Calculated properties

Compound & Symmetry & Functional & Remark & Result & measured \\
\hline
vanadium chromium carbide (VCr$_2$C$_2$) & Cmcm & r2SCAN meta-GGA & - & largest local moment 1.83 Bohr magnetons; μ$_{0M}$ 0.00 T; magnitude of the spin polarisation of the Fermi-level density of states 0.00 %; energy of the lowest non-ferromagnetic order relative to the ferromagnetic state -117 meV per magnetic atom & - \\
intermetallic TaNiBe & Imma & r2SCAN meta-GGA & - & largest local moment 0.39 Bohr magnetons; μ$_{0M}$ 0.27 T; magnitude of the spin polarisation of the Fermi-level density of states 12 %; energy of the lowest non-ferromagnetic order relative to the ferromagnetic state 12.1 meV per magnetic atom & - \\
Ba7PbCu4Ir4O24 & P2 & r2SCAN+U & - & largest local moment 1.10 Bohr magnetons; μ$_{0M}$ 0.00 T; energy of the lowest non-ferromagnetic order relative to the ferromagnetic state -21 meV per magnetic atom & - \\
LiMoO2 & Pmmn & r2SCAN+U & - & largest local moment 1.66 Bohr magnetons; μ$_{0M}$ 0.00 T; energy of the lowest non-ferromagnetic order relative to the ferromagnetic state -161.4 meV per magnetic atom & - \\
sodium cobalt fluoride (NaCoF$_3$) & Pnma & HSE06 hybrid DFT & - & largest local moment 2.65 Bohr magnetons; μ$_{0M}$ 0.00 T; energy of the lowest non-ferromagnetic order relative to the ferromagnetic state -40 meV per magnetic atom & ordered moment 2.89 μB (for Co, at 4 K, by neutron diffraction, on a powder) \\
titanium monotelluride & P6$_3$/mmc & r2SCAN meta-GGA & the magnetic order is undecided & largest local moment 1.33 Bohr magnetons; μ$_{0M}$ 0.00 T; magnitude of the spin polarisation of the Fermi-level density of states 0.00 % & - \\
Mn2O3 & R-3 & r2SCAN meta-GGA & - & largest local moment 3.93 Bohr magnetons; μ$_{0M}$ 0.00 T & Mn2O3 (Pbca): ordered moment 3.1 μB (for Mn, 2 K, neutron powder diffraction) \\
intermetallic Fe$_3$Rh$_2$Al & P4/mmm & r2SCAN meta-GGA & - & largest local moment 3.18 Bohr magnetons; μ$_{0M}$ 1.46 T; magnitude of the spin polarisation of the Fermi-level density of states 46 %; energy of the lowest non-ferromagnetic order relative to the ferromagnetic state 33 meV per magnetic atom & - \\